First-principles data

According to PBE+D3(BJ), NbMoS2Se2 in P3m1 has a ΔHf of -0.91 eV atom⁻¹.
At the PBEsol level, TaCrC2 in R-3m shows a cell volume per atom of 9.7 Å³ per atom.
According to PBE, cubic strontium titanium trioxide (ε = +3% along [111], all other strain components zero) has a calculated band-gap energy of 1.69 eV. Experiment gives unstrained SrTiO3 (Pm-3m) a band gap of 3.2 eV (bulk).
According to PBEsol, Mn3Sn in P6_3/mmc (remark: doubtful) has a density of electronic states g(E) within roughly 0.2 eV on either side of the Fermi level of 0.960 states/eV per atom and a DOS spin polarization near EF of 19.04 %.
At the non-SCC DFTB (tight binding) level, SiO2 in Ima2 (-2.4% biaxial strain in the (001) plane) shows a cell volume per atom of 15.9 Å³ per atom. In experiments on unstrained SiO2 (P3221), the volume is 12.55 Å³/atom (diffraction).
According to MACE-MPA-0 (machine-learned potential), Ni3Zn4 in C2/m (remark: without LO-TO splitting) has a maximum zone-center phonon frequency (no LO-TO splitting) of 254 cm^-1.
At the TPSS level, Mg3SeTe2 in Imm2 shows a ΔHf of -1.05 eV atom⁻¹.
At the MACE-MPA-0+D3(BJ) (machine-learned potential) level, Ba2PbSnO6 in Fm-3m shows a min. optical phonon freq. at Γ (imag. as negative) of -108.7 cm^-1.